DFT-HSE06 run on Ta8Nb5 in P-1, neutral Ta vacancy (site 3 of 4), 26-atom cell finished: near-Fermi-level density of states (DOS, window half-width ≈ 0.4 eV) = 1.092 states/eV per atom
r2SCAN+rVV10 run on Hf2S3Se in P21/m, sheet, 2 layers finished: VBM depth below vacuum = 6.31 eV
DFT-PBEsol run on fcc VH2, neutral hydrogen vacancy defect (Va_H), supercell of 24 atoms finished: near-Fermi-level density of states (DOS, window half-width ≈ 0.4 eV) = 0.496 states/eV per atom
DFT-HSE06 run on Cs2RbInI4 in P2/m, neutral Cs-on-Rb antisite, 32-atom cell finished: calculated width of the largest electronic gap close to EF = 3.662 eV, calculated occupied-unoccupied gap = 3.662 eV
DFT-r2SCAN run on Sc4S3 in Cmmm, Br substituting for S (site 1 of 2), 1 in 12 finished: near-Fermi-level density of states (DOS, window half-width ≈ 0.4 eV) = 0.579 states/eV per atom
DFT-HSE06 run on La2Zr2O7 in Fd-3m, Fe substituting for Zr, 1 in 8 finished: a-axis length = 10.73 Å, average bond length at the dopant site (6 nearest neighbors) = 1.976 Å, lattice volume change on a per-atom basis = -1.523 %
r2SCAN+rVV10 run on hexagonal Co2Al5 in No. 194, palladium dopant on an aluminum site (PdAl) (next to 6 Al and 6 Co), substituted fraction x = 1/20 finished: near-Fermi-level density of states (DOS, window half-width ≈ 0.4 eV) = 0.357 states/eV per atom
DFT-PBEsol run on cubic V3Cr5 in No. 229, cobalt dopant on a chromium site (Co_Cr) (next to 8 Cr), substituted fraction x = 1/20 finished: substitutional energy = 0.36 eV
AM05 run on stannite Cu2CdSnSe4 in I-42m, Si substituting for Sn, 12.5% Si finished: calculated occupied-unoccupied gap = 0.000 eV
DFT-r2SCAN run on RhSn4 in I41/acd, (110) surface, 4.4 Å film finished: near-Fermi-level density of states (DOS, window half-width ≈ 0.2 eV) = 0.435 states/eV per atom
DFT-HSE06 run on (11-20) rhombohedral Cr2RhN surface in No. 160, d_slab = 4.0 Å finished: calculated electronic band gap = 0.00 eV
DFT-PBEsol run on rhombohedral LaY2ScIn4 in No. 166 finished: V/N = 25.7 Å^3/atom
r2SCAN+rVV10 run on Ti2Rh6B in Fm-3m finished: formation energy from the elements = -0.73 eV/atom
DFT-r2SCAN run on rhombohedral RuCo6 in No. 166, iron dopant on a cobalt site (FeCo) (site 3 of 3), 16.7% Fe substitution finished: near-Fermi-level density of states (DOS, window half-width ≈ 0.4 eV) = 0.859 states/eV per atom, spin polarization near EF = -45.75 %, net μ_spin per cell = 12.93 Bohr magnetons, maximum spin magnetic moment on a single atom = 2.901 Bohr magnetons
BLYP run on Pt2CuIn in I4/mmm, (100) surface, 8.1 Å film finished: work function = 4.43 eV
DFT-r2SCAN run on trigonal Ba3SrMg8 in No. 156, neutral antisite strontium on the barium sublattice (SrBa) (next to 1 Ba, 12 Mg and 3 Sr), supercell of 36 atoms finished: average outward displacement of the defect's nearest neighbors = -0.032 Å, maximum atomic displacement in the host lattice = 0.054 Å
DFT-HSE06 run on (100) tetragonal SrRuPF surface in No. 129, d_slab = 4.0 Å finished: calculated electronic band gap = 0.52 eV
HSE12s run on Ru6Al5P in Immm, (001) surface, 18.8 Å film finished: work function = 4.75 eV
DFT-PBEsol run on (110) tetragonal Nb3Ru4Al surface in No. 123, d_slab = 8.7 Å (remark: doubtful) finished: near-Fermi-level density of states (DOS, window half-width ≈ 0.2 eV) = 0.630 states/eV per atom
PET-MAD-S 1.6 (machine-learned potential) run on hexagonal ZrCuAl in No. 187, neutral boron interstitial (B_i), 36-atom simulation cell, with respect to the elemental phases finished: defect formation energy = -0.14 eV
DFT-HSE06 run on Ti2CSb in R-3m finished: near-Fermi-level density of states (DOS, window half-width ≈ 0.4 eV) = 0.632 states/eV per atom
SevenNet-l3i5 (machine-learned potential) run on orthorhombic IrSbS in No. 29 finished: V/N = 19.0 Å^3/atom [experiment: volume 18.23 Å³/atom (diffraction)]
MS0 run on NiAgCu2 in P4/mmm, neutral Ni-on-Cu antisite, 32-atom cell, from the pure elements (remark: doubtful: it includes the strain energy of another functional's geometry) finished: defect formation energy = 0.38 eV
AM05 run on hexagonal Sc4P3Te in No. 194 finished: formation energy from the elements = -1.50 eV/atom